Calculated properties

PBEsol gives ordered HgS0.5Te0.5 (space group P3m1) (+2% biaxial strain in the (0001) plane, other dimensions held) an E(ε) − E(0) of 6.812 meV/atom and an average in-plane stress (tensile positive) of 1.953 GPa.
PBEsol gives ordered Mg0.75Cd0.25S (space group P-6m2) an average volume per atom of 21.7 Å³ per atom.
PBEsol gives Li3FeN2 (space group Ibam) (+1% uniaxial strain along [010], other dimensions held) a nearest-neighbor distance averaged over all atoms of 1.979 angstrom, a smallest first-neighbour distance of nitrogen of 1.891 angstrom and a maximum distance from N to its first-shell neighbors of 2.151 angstrom.
Vashishta (force field) predicts that carborundum (space group P3m1) has an average volume per atom of 10.3 Å³ per atom. Measurements on SiC (R3m) find a volume of 10.36 Å³/atom (diffraction).
PBE gives CoS (space group P63/mmc) (at 2 GPa) (remark: doubtful) a ⟨vF⟩ of 2.960 10⁵ m/s.
PBEsol gives ordered Ga0.75Al0.25P (space group Pmm2) (+1.12% shear strain between [100] and [010]) an E(ε) − E(0) of 0.282 meV/atom and a shear stress component of 0.399 GPa.
PBEsol gives SrAl2TiO6 (space group R32) an orientationally averaged effective hole mass (harmonic average) of 1.325 m_e.
SCAN gives ordered Sb2Se0.75Te0.25 (space group P3m1) a computed energy band gap of 0.00 eV.
PBE+D4 predicts that InGaSe2 (space group P63mc) has an orientationally averaged effective hole mass (harmonic average) of 0.129 m_e.
PBE predicts that Ni2InSb (space group Pmma) (+2% uniaxial strain along [001]) has an electronic density of states near the Fermi level (within about 0.2 eV) of 0.468 states/eV per atom, an E(ε) − E(0) of 2.295 meV/atom and a uniaxial stress σ (positive in tension) of 1.972 GPa.
PET-MAD-S 1.6 (machine-learned potential) predicts that copper monochloride (space group I41/amd) (+0.8% uniaxial strain along [100]) has an average volume per atom of 20.9 Å³ per atom. In experiments on unstrained CuCl (P63mc), the volume is 21.25 Å³/atom (diffraction).
GFN1-xTB (tight binding) gives cubic BAs (space group F-43m) an average volume per atom of 13.1 Å³ per atom. Experimentally, it has a volume of 13.63 Å³/atom (diffraction).
HSE06 predicts that Hg4Zn4S7Se (space group P3m1) has a computed lowest direct band-gap energy E_dir of 1.048 eV.
PBEsol predicts that a 2D sheet of ordered W0.5Mo0.5S2 (+3% uniaxial strain in its plane, at right angles to a shortest lattice vector, other dimensions held) has a computed energy band gap of 1.58 eV.
PBEsol predicts that a 2D sheet of chromium ditelluride (-0.8% uniaxial strain along a shortest lattice vector) has a magnetic moment per atom of 0.79 Bohr magnetons per atom.
LDA (VWN) predicts that wurtzite GaAs (space group P63mc) (remark: doubtful: the result may owe much to the strain of another method's geometry) has a computed energy band gap of 0.00 eV. When GaAs (sphalerite, F-43m) is measured, the band gap is 1.43 eV (at Γ).
LAK predicts that delta′-niobium(III) nitride (space group P63/mmc) (+0.8% uniaxial strain along [1-100]) has an electronic density of states near the Fermi level (within about 0.2 eV) of 0.285 states/eV per atom and a ⟨vF⟩ of 4.255 10⁵ m/s.
r2SCAN gives anticotunnite sodium monosulfide a computed lowest direct band-gap energy E_dir of 2.934 eV.
PBE gives Zr3GeO8 (space group P4/mmm) (at 4.5 GPa) a computed lowest direct band-gap energy E_dir of 0.421 eV.
PBE predicts that Co2RuSi (space group Fm-3m) (remark: doubtful) has an E_f of -0.02 eV/atom.
r2SCAN gives BaHfTi2O7 (space group Imma) an E_f of -3.31 eV/atom.
HSE06 gives Hf2ZrTiO8 (space group P2) (+1.6% uniaxial strain along [001], other dimensions held) a computed energy band gap of 4.49 eV.
WC gives a 2D sheet of ordered Bi2S0.5Se2.5 a computed lowest direct band-gap energy E_dir of 1.265 eV.
HSE06@PBE gives ordered Mg0.75Zn0.25O (space group P4/mmm) a computed energy band gap of 4.56 eV.
WC predicts that diindium monoxide (space group Pn-3m) has an electronic density of states near the Fermi level (within about 0.2 eV) of 0.550 states/eV per atom, an elastic stiffness constant C11 of 66.40 GPa, an elastic stiffness constant C12 of 45.61 GPa and an elastic stiffness constant C44 of -12.36 GPa.
PBEsol predicts that cobalt monogermanide (space group F-43m) has an electronic density of states near the Fermi level (within about 0.2 eV) of 0.617 states/eV per atom and a relative total energy (C2/m phase taken as zero) of 811.2 meV/atom.
PBEsol0 predicts that YSc2N3 (space group P-3m1) (+1% uniaxial strain along [0001]) has a computed energy band gap of 1.55 eV.
PBEsol predicts that a 2D sheet of TaMoTe4 has an electronic density of states near the Fermi level (within about 0.2 eV) of 0.717 states/eV per atom.
LDA predicts that CsInO2 (space group P63/mmc) (at 4 GPa) has an average volume per atom of 15.5 Å³ per atom.
PBEsol gives dhcp copper (+1.5% uniaxial strain along [11-20], other dimensions held) (remark: without LO-TO splitting) a highest phonon wavenumber at q = 0 (without LO–TO splitting) of 274 cm^-1.
rVV10 predicts that Ge2SbInTe5 (space group P3m1) (+1.2% biaxial strain in the (0001) plane) has a computed energy band gap of 0.00 eV.
PBE gives Cs2Se (space group Pnma) an average volume per atom of 46.5 Å³ per atom.